HgAu2Se2 (P21/m) was studied in r²SCAN+rVV10, where its density equals 9.57 g cm⁻³ and its atomisation energy per atom equals 2.86 eV atom⁻¹.

Within r²SCAN+U, orthorhombic Ni5HfO4(BO3)2 (#62) is found to have a formation enthalpy of -2.1 eV atom⁻¹.

triclinic NaCuFe2S4 (#2) was studied in r2SCAN, where its formation enthalpy equals -0.7 eV atom⁻¹.

rhombohedral Ca3MoP3 (#148) was studied in r2SCAN, where its magnetic moment equals 0.0 μB/atom.

Within a search for the first decomposition (r²SCAN), in part estimated by learned potentials, monoclinic LiTlCd2O4 (#8) (remark: the crystal is unstable) is found to have a decomposition energy per O2 released of 0.32 eV per molecule.

tetragonal BiVO4 (#140) was studied in PBE, where its volume equals 13 Å³/atom. Experiment gives BiVO4 (Pbcn) a volume of 13.51 Å³/atom (diffraction).

Within r²SCAN+U fit to orders, NiFe3O5F (P21) is found to have a spin-wave bandwidth (total-energy mapping method) of 107 meV, a Curie-Weiss temperature from energy mapping of -880 K, a magnon velocity from energy mapping of 29.1 km s⁻¹ and a MFA antiferromagnetic transition temperature T_N by energy-mapping analysis of 892 K.

trigonal LiCoFeF6 (#150) was studied in r²SCAN+U, where its formation enthalpy equals -2.7 eV atom⁻¹.

Within r2SCAN, cubic BaSrMn2O6 (#225) is found to have a magnetic moment of 0.0 μB/atom.

Within PBE, L10 CrPt is found to have a density of 14.43 g cm⁻³, an energy relative to the most stable decomposition products of -131 meV/atom, an atomisation energy per atom of 5.16 eV atom⁻¹ and a total density of states (TDOS) at EF of 0.55 per eV per atom.

triclinic Sc2Hf5O13 (#1) was studied in PBE, where its density equals 7.21 g cm⁻³, its energy relative to the most stable decomposition products equals 53 meV/atom and its atomisation energy per atom equals 7.48 eV atom⁻¹.

LaMn2Si2 (I4/mmm) (double counting: fixed, kelvin: 600) was studied in PBEsol+DMFT at 600 K with a fixed double counting, where its magnetic-ion PDOS normalized to the total DOS at the poorer DMFT gap edge (0 when the gap is absent or determined by a wide band) equals 0.0 %.

Within HSE06, tetragonal BaHfN2 (#129) is found to have a computed minimum direct energy gap of 2.28 eV. Experiment gives it a smallest direct gap of 2.18 eV (298 K, diffuse reflectance).

Within HSEsol, orthorhombic Ba2SnBr6 (#62) is found to have a volume of 32 Å³/atom.

Within HSE06, KCd2Zn2Sb3 (P63/mmc) is found to have a computed minimum direct energy gap of 0.73 eV.

Within r2SCAN, cubic Li2NdIn (#225) is found to have a density of 5.30 g cm⁻³, an energy relative to the most stable decomposition products of -62 meV/atom and a total density of states (TDOS) at EF of 0.21 per eV per atom.

Within r2SCAN, orthorhombic KAgS (#62) is found to have a formation enthalpy of -0.8 eV atom⁻¹.

monoclinic Ni(VO)2(PO4)2 (#14) was studied in r²SCAN+U, where its volume equals 11 Å³/atom.

cubic PaO2 (#225) was studied in r2SCAN, where its magnetic moment equals 0.0 μB/atom.

Within r2SCAN, monoclinic LaBC5 (#6) is found to have a volume of 11 Å³/atom.

cubic CsAlTiO4 (#216) was studied in HSE06, where its magnetic moment equals 0.0 μB/atom.

RaBaZr2O6 (Fm-3m) was studied in r2SCAN, where its density equals 7.06 g cm⁻³, its energy relative to the most stable decomposition products equals 1 meV/atom and its atomisation energy per atom equals 6.75 eV atom⁻¹.

Pd6As2Se11 (P1) was studied in r2SCAN, where its volume equals 25 Å³/atom.

Within r2SCAN, hexagonal TaBeSi (#194) is found to have a formation enthalpy of -0.3 eV atom⁻¹.

Within PBE, tetragonal LaCo4Si2B2 (#81) is found to have a density of 6.47 g cm⁻³, an energy relative to the most stable decomposition products of 192 meV/atom, an atomisation energy per atom of 5.49 eV atom⁻¹ and a total density of states (TDOS) at EF of 0.49 per eV per atom.

Within r²SCAN+U, cubic Ca3Cr2Si3O12 (#230) is found to have a volume of 11 Å³/atom. In the lab, Ca3Cr2Si3O12 (Ia-3d) shows a volume of 10.79 Å³/atom (diffraction).

Within r²SCAN+U, orthorhombic NiMn2Cl6 (#58) is found to have a formation enthalpy of -1.4 eV atom⁻¹.

rhombohedral GePH4Cl3 (#160) was studied in r²SCAN+D4, where its formation enthalpy equals -0.5 eV atom⁻¹.

Within r2SCAN, rhombohedral CoGaV3Se8 (#160) is found to have a maximum local magnetic moment of 1.58 Bohr magnetons, a saturation magnetisation μ_0M_s of 0.22 T and an E(lowest non-FM order) − E(FM) of 4 meV per magnetic atom.

Within r2SCAN, hexagonal HfOsB (#189) is found to have a density of 16.05 g cm⁻³, an energy relative to the most stable decomposition products of 33 meV/atom, an atomisation energy per atom of 7.65 eV atom⁻¹ and a total density of states (TDOS) at EF of 0.25 per eV per atom.

tetragonal SrPt2Al4Sn (#99) was studied in PBE, where its density equals 7.11 g cm⁻³, its energy relative to the most stable decomposition products equals 60 meV/atom, its atomisation energy per atom equals 4.47 eV atom⁻¹ and its total density of states (TDOS) at EF equals 0.36 per eV per atom.

orthorhombic Mn2FeSb2 (#72) was studied in r²SCAN with spin-orbit coupling, self-consistent, where its K (self-consistent r2SCAN+SOC) equals 0.22 MJ/m³ and its magnetocrystalline anisotropy energy (MAE) per magnetic atom from self-consistent r²SCAN calculations equals 0.047 meV.